DFT results

PtPdF8 (C2) by HSE06@PBE -> calculated direct band gap 2.440 eV
orthorhombic TaMo (Cmmm) by PBEsol (remark: doubtful: it includes the strain energy of another functional's geometry) -> formation enthalpy -0.09 eV per atom
triclinic ordered In0.75Ga0.25P (P1) by HSE06@PBE -> calculated E_gap 1.17 eV [measured: In0.75Ga0.25P (P63mc): band gap 1.6 eV (nanostructure, 10 K, photoluminescence assigned to band-to-band emission)]
B1 BaS, neutral Ba vacancy, 32-atom cell, S-rich growth conditions by MS2 (remark: doubtful: it includes the strain energy of another functional's geometry) -> formation enthalpy 3.00 eV
rhombohedral ordered Ga0.2Al0.8As0.8Sb0.2 (R3m) by B3LYP -> calculated E_gap 1.70 eV
vacancy-ordered double perovskite Cs2TeBr6 by r²SCAN -> hole effective mass (harmonic mean over directions) 1.509 m₀
TiGa3, (100) film, about 8 Å thick by PBE -> work function 4.17 eV
rhombohedral RuCo (11-20) (R-3m), t_film = 5.2 Å by PBEsol (remark: not the ground state) -> γ_surf 3.01 J/m2
monoclinic ordered Ge0.75Si0.25O2 (C2/m), substitutional Al impurity at the Ge site (site 1 of 2), 1 out of 9 by rev-vdW-DF2 (remark: doubtful: it includes the strain energy of another functional's geometry) -> ΔE_sub -2.52 eV
monoclinic BaSi6N8O (Cm), substitutional Al impurity at the Si site (next to 3 N and 1 O), 1 out of 12 by PBEsol (remark: doubtful: it relaxed to a cell whose proportions differ from the given one's by over 8%) -> ΔE_sub 1.68 eV
ZrO2 (P42/nmc), neutral Zr interstitial, 24-atom cell by PBE0@PBE -> calculated largest eigenvalue gap in the neighborhood of the Fermi level 3.116 eV, calculated gap between the highest occupied and lowest unoccupied levels 2.496 eV [measured: undoped ZrO2 (tetragonal, P42/nmc): band gap 5.8 eV]
tetragonal ordered Ga0.6Al0.4Sb (I-4m2) by PBE -> formation enthalpy -0.16 eV per atom